Computed values

At the DFT-PBEsol level, CuRu3 in P-6m2 shows a minimum optical phonon frequency ω_min at the Γ point (imaginary modes negative) of 104.8 cm-1, an e-ph resistivity at 300 K (I ∥ ab) of 8.476 μΩ-cm, a phonon contribution to the c-axis resistivity at 300 K of 13.29 μΩ-cm, a total EPC strength λ of 0.359 and a mean free path of electrons at 300 K of 7.431 nm.
According to DFT-PBE, RuO2 in P42/mnm has an electronic density of states near the Fermi level (within about 0.2 eV) of 0.601 states/eV per atom.
At the DFT-PBEsol level, ceria (CeO2) in Fm-3m (+2.25% equibiaxial strain in (001)) (remark: without LO-TO splitting) shows a highest Γ-point phonon frequency of 448 cm-1. As measured, unstrained CeO2 (fluorite, Fm-3m) has a highest zone-centre phonon of 465 cm⁻¹.
At the DFT-PBEsol level, Ti2GaC MAX phase in P63/mmc shows a V/N of 13 Å³/atom.
According to DFT-PBEsol, AlB2-type ScB2 in P6/mmm (at 3 GPa) has an electronic density of states near the Fermi level (within about 0.2 eV) of 0.304 states/eV per atom, a Fermi velocity averaged over the Fermi surface of 6.105 10⁵ m/s, a direction-averaged Drude plasma frequency of 5.712 eV, an ω_p (basal plane) of 5.847 eV, an unscreened plasma frequency along c of 5.431 eV and a ρ × λ (directional average) of 9.574 10⁻¹⁶ Ω m².
According to DFT (r2SCAN), Al2Zr in P6/mmm has a V/N of 18 Å³/atom.
At the DFT-PBEsol level, GaAlSb2 in R-3m shows an electronic density of states near the Fermi level (within about 0.2 eV) of 0.531 states/eV per atom, a Fermi velocity averaged over the Fermi surface of 8.958 10⁵ m/s, a Hill shear modulus of 17.96 GPa, a polycrystalline Young's modulus (Hill) of 49.31 GPa, a single-crystal elastic constant C11 of 90.39 GPa and a single-crystal elastic constant C12 of 41.03 GPa.
According to optB88-vdW, rhombohedral Sb in R-3m (+2% equibiaxial strain in (0001)) (remark: doubtful) has an electronic density of states near the Fermi level (within about 0.2 eV) of 0.057 states/eV per atom.
At the PET-OMAD-S (machine-learned potential) level, B19 MoIr in Pmma shows a Hill shear modulus of 159.7 GPa, a polycrystalline Young's modulus (Hill) of 408.2 GPa, a Poisson's ratio from the Hill-averaged bulk and shear moduli of 0.278, a speed of sound (longitudinal, polycrystalline) of 5.615 km/s, a S-wave velocity of the polycrystalline material of 3.114 km/s and a Debye temperature derived from elastic moduli of 423.3 K.
According to PET-OMAD-S (machine-learned potential), Mo2TiNb in Fm-3m has a heat of formation of -0.1 eV/atom.
According to DFT (r2SCAN), ordered In0.5Al0.5Sb in P-4m2 has a V/N of 32 Å³/atom.
At the PET-OMAD-S (machine-learned potential) level, Na4I3F in Pm-3m shows a V/N of 29 Å³/atom.
At the DFT (LDA) level, GeC7 in P-43m (remark: doubtful: it includes the strain energy of another functional's geometry) shows a mixing enthalpy (reference states: Ge and C, both in space group Fd-3m) of 720.8 meV/atom.
At the DFT-PBEsol level, ε-ZrH2 in I4/mmm (at 10 GPa) shows a bulk elastic modulus of 178 GPa. In experiments on ZrH2 (body-centred tetragonal, I4/mmm) at ambient pressure, the bulk modulus is 119 GPa (powder, synchrotron X-ray diffraction in diamond anvil cell).
According to DFT-PBEsol, ZnTe (at 1 GPa) has a V/N of 27 Å³/atom. Experimentally, ZnTe (F-43m) at ambient pressure has a volume of 28.08 Å³/atom (diffraction).
At the PET-OMAD-S (machine-learned potential) level, rock salt KBr in Fm-3m (at 1.5 GPa) (remark: without LO-TO splitting) shows a highest Γ-point phonon frequency of 132 cm-1. In the lab, KBr (Fm-3m) shows a highest zone-centre phonon of 115 cm⁻¹ (film, far-infrared transmission).
According to DFT-PBEsol, HfF2 in I4/mmm (remark: doubtful: the cell is unstable against strain in DFT) has a single-crystal elastic constant C11 of 285.3 GPa, a single-crystal elastic constant C12 of 76.40 GPa, a single-crystal elastic constant C13 of 83.24 GPa, a single-crystal elastic constant C33 of 217.2 GPa and a single-crystal elastic constant C44 of -215.2 GPa.
According to DFT (r2SCAN), Mo2WNb in Fm-3m (remark: without LO-TO splitting) has a highest Γ-point phonon frequency of 251 cm-1.
According to DFT-PBE, NaH in Fm-3m (at 6 GPa) has a Poisson's ratio from the Hill-averaged bulk and shear moduli of 0.237, a speed of sound (longitudinal, polycrystalline) of 6.947 km/s, a S-wave velocity of the polycrystalline material of 4.076 km/s and a Debye temperature derived from elastic moduli of 591.5 K.
According to r2SCAN+rVV10, ZnAg2Zr in Fm-3m (using the ZrCu2Zn cell parameters) has a calculated band-gap energy of 0.0 eV.
At the DFT-PBEsol level, Ni2BaP2 in I4/mmm shows a density of 5.956 g/cm^3, an average nearest-neighbor distance ⟨d_NN⟩ of 2.439 angstrom, a cell length a of 3.860 angstrom, a unit-cell parameter c of 11.85 angstrom and an average distance from the Ba site to its 16 nearest neighbors of 3.419 angstrom. In the lab, Ni2BaP2 (I4/mmm) shows a = 3.947, c = 11.82 Å.
At the PBEsol on HSE06 bands + spin-orbit coupling level, zinc-blende CdSe in F-43m (+1.6% biaxial strain in the (001) plane) shows an isotropically averaged electron mobility μ_e at 300 K of 750.5 cm²/Vs, a mean electron mobility in the plane of strain at 300 K of 750.8 cm²/Vs, an out-of-plane electron mobility at 300 K under in-plane strain of 749.9 cm²/Vs, a p-type carrier mobility at 300 K (orientational average) of 61.65 cm²/Vs, a 300 K average hole mobility in the plane of the applied strain of 51.39 cm²/Vs and a hole mobility perpendicular to the strained plane at 300 K of 82.17 cm²/Vs. Measurements on unstrained CdSe (zincblende, F-43m) find a hole mobility of 10 cm²/(V s) (intrinsic). Measurements on unstrained CdSe (β, F-43m) find an electron mobility of 500 cm²/(V s) (single crystal, 300 K, largest measured, nearly pure).
According to PW91, ordered Ga0.5Al0.5N in P4/mmm (uniaxial [110] strain of +1.5%, laterally clamped) has a calculated smallest valence-to-conduction band gap at the same k-point of 1.990 eV.
At the HSE06@PBE level, layered RhLiO2 (-3% (0001) biaxial strain, out-of-plane dimension fixed) shows a calculated smallest valence-to-conduction band gap at the same k-point of 3.405 eV.
At the DFT-PBEsol level, perovskite VKF3 in Pm-3m (remark: not the ground state) shows a maximum site-projected spin moment of 2.553 μB.
According to DFT-PBE, lonsdaleite-type Sn (remark: doubtful) has an electronic density of states near the Fermi level (within about 0.2 eV) of 0.050 states/eV per atom.
According to PET-MAD-S 1.6 (machine-learned potential), MoWBSi in P3m1 has a single-crystal elastic constant C44 of 206.5 GPa, a Poisson's ratio from the Hill-averaged bulk and shear moduli of 0.255, a speed of sound (longitudinal, polycrystalline) of 6.431 km/s, a S-wave velocity of the polycrystalline material of 3.686 km/s and a Debye temperature derived from elastic moduli of 518.4 K.
According to DFT-PBE, D022 Al3Ti (remark: without LO-TO splitting) has a highest Γ-point phonon frequency of 344 cm-1.
At the DFT (r2SCAN) level, TiRu in Pm-3m (using the RuAl cell parameters) shows a bulk elastic modulus of 322 GPa.
According to DFT-PBEsol, VNb in Pm-3m has a bulk elastic modulus of 187 GPa. When VNb (alloy, Im-3m) is measured, the bulk modulus is 153.8 GPa (from elastic constants measured by in-situ neutron diffraction).
At the PET-OMAD-S (machine-learned potential) level, ilmenite SnCdO3 in R-3 shows a V/N of 13 Å³/atom.
According to MACE-MPA-0 (machine-learned potential), SrGe4 in I4/mmm has a single-crystal elastic constant C44 of 9.70 GPa, a Poisson's ratio from the Hill-averaged bulk and shear moduli of 0.414, a speed of sound (longitudinal, polycrystalline) of 3.391 km/s, a S-wave velocity of the polycrystalline material of 1.296 km/s and a Debye temperature derived from elastic moduli of 153.1 K.